GaNb5 [P2/m, No. 10] (under uniaxial strain of -1.5% in the [100] direction) was studied in HSE, where its V/N equals 17.3 Å3/atom.
AlLa3S [Pm-3m, No. 221] was studied in DFT-LDA, where its V/N equals 31.0 Å3/atom.
Within GGA-PBEsol, LaAlSi [I41md] is found to have a V/N of 22.2 Å3/atom.
Within GGA-PBEsol, In4CuNi [P4/mmm, No. 123] is found to have a V/N of 19.7 Å3/atom.
Within vdW-DF3-opt1, Re4S4Te3Se [R3m, No. 160] is found to have a V/N of 20.7 Å3/atom.
KLi2Sb [Pmmn] was studied in r²SCAN, where its V/N equals 27.5 Å3/atom.
As measured, unstrained TaB2 (P6/mmm) has a volume of 8.98 Å³/atom (diffraction). Within HSE, AlB2-type TaB2 [P6/mmm] (+1.2% biaxial strain in the (10-10) plane) is found to have a V/N of 9.2 Å3/atom.
Within GGA-PBEsol, SnNi6Hf [P-6m2, No. 187] is found to have a V/N of 12.4 Å3/atom.
As measured, Cu2HgGeS4 (I-42m) has a volume of 19.84 Å³/atom (diffraction). Within PET-OMat-S (machine-learned potential), stannite Cu2HgGeS4 [I-42m] is found to have a V/N of 20.4 Å3/atom.
In3AlP3As [Cm] was studied in r²SCAN, where its V/N equals 24.9 Å3/atom.
Within SevenNet-l3i5 (machine-learned potential), Sc4PdAu3Ag4 [Imm2] is found to have a V/N of 18.7 Å3/atom.
Within DFT-LDA, PtInSn [F-43m] is found to have a V/N of 21.2 Å3/atom.